Computed values

* Sn5PbSe6(010) surface [C2/m, no. 12], 12.7 Å thick film: DFT-HSE06 calculated E_gap 1.1 eV
* Ga2MgTe4 [R-3m, no. 166]: HISS calculated E_gap 1.0 eV
* Au4Pt [I4/m, no. 87]: AM05 calculated E_gap 0.0 eV
* Al2GaV5 [I4/mmm, no. 139]: DFT-PBEsol calculated E_gap 0.0 eV
* Ni2Hf3Si4(110) surface [C2/m, no. 12], 10.7 Å thick film: DFT-HSE06 calculated E_gap 0.0 eV
* InAu2Gd(110) surface [Fm-3m, no. 225], 9.8 Å thick film: DFT-r2SCAN calculated E_gap 0.0 eV
* Mg4Ca5Sr(110) surface [P4/mmm, no. 123], 8.4 Å thick film: DFT-HSE06 calculated E_gap 0.0 eV
* As2O3 (arsenic(III) oxide) [P21, no. 4], isolated sheet, 1-layer: r2SCAN+D3(BJ)-ATM calculated E_gap 4.2 eV [experiment: bulk As2O3 (monoclinic, P21/c): band gap 4.0 eV]
* AlFe3Y2(10-10) surface [P63/mmc, no. 194], 4.5 Å thick film: DFT-PBEsol calculated E_gap 0.0 eV
* ZnRh5W4(110) surface [P4/mmm, no. 123], 7.8 Å thick film: DFT-HSE06 calculated E_gap 0.0 eV
* CoTaP [Pnma, no. 62]: DFT-r2SCAN calculated E_gap 0.0 eV
* rock-salt aluminum arsenide: DFT-PBEsol calculated E_gap 0.0 eV [experiment: AlAs (zinc blende, F-43m): band gap 2.2 eV (300 K)]
* W2S3Te [P2/m]: DD-r2SCANH calculated E_gap 1.1 eV
* Sc3O(10-10) surface [R-3c, no. 167], 4.8 Å thick film: SG4 calculated E_gap 0.0 eV
* Zr2Hf3C5 [I4/mmm, no. 139]: HISS calculated E_gap 0.0 eV
* Au4AgSn [C2/m]: HISS calculated E_gap 0.0 eV
* CuIrBa(100) surface [C2/m, no. 12], 21.2 Å thick film: DFT-HSE06 calculated E_gap 0.0 eV
* CuAuF6 [P21/c, no. 14]: vdW-DF2 (remark: doubtful: the gap is so narrow that the bands may be crossed or inverted) calculated E_gap 0.1 eV
* HgZn4SeTe4 [P1, no. 1]: DFT-HSE06 calculated E_gap 1.6 eV
* Ag2TeO3 (silver tellurite) [P21/c, no. 14], (001) surface plane, 7.2 Å thick film: HSE12s calculated E_gap 3.0 eV
* CuIr, thin film exposing the (110) face, approximately 8 Å in thickness, {110}-oriented in the parent tetragonal frame, ruthenium in place of the outermost copper: DFT-HSE06 calculated E_gap 0.0 eV
* InZnAu4Sr, thin film exposing the (100) face, approx. thickness 7 Å, Cu instead of the outermost Au: HISS calculated E_gap 0.0 eV
* CdZnCa2Ba2 [Pm, no. 6]: MS-PBEl calculated E_gap 0.0 eV
* Al2ZrSi(100) surface [I4/mmm, no. 139], 7.7 Å thick film: DFT-HSE06 calculated E_gap 0.0 eV
* ZrSnTe4 [Cmc21], sheet, 1 layer: DFT (LDA) calculated E_gap 0.7 eV
* RbCl3(100) surface [P-1, no. 2], 16.5 Å thick film: HSE12s calculated E_gap 3.7 eV
* AuPtTi(100) surface [P4/nmm, no. 129], 10.1 Å thick film: r2SCAN+rVV10 calculated E_gap 0.0 eV
* Al4InP3Sb2(11-20) surface [R3m, no. 160], 6.2 Å thick film: sX-LDA calculated E_gap 0.5 eV
* AlAgZr, thin film exposing the (100) face, approx. thickness 11 Å, Pd instead of the outermost Ag: DFT (LDA) calculated E_gap 0.0 eV
* Ga2Rh2Sr [I4/mmm, no. 139]: DFT-HSE06 calculated E_gap 0.0 eV
* GaV4S8(001) surface [F-43m, no. 216], 4.8 Å thick film: r2SCAN+rVV10 calculated E_gap 0.3 eV [experiment: bulk GaV4S8 (cubic lacunar spinel, F-43m): band gap 0.26 eV (single crystal, 300 K, infrared reflectivity)]
* AcSCl(110) surface [F-43m, no. 216], 12.3 Å thick film: DFT-PBEsol calculated E_gap 3.1 eV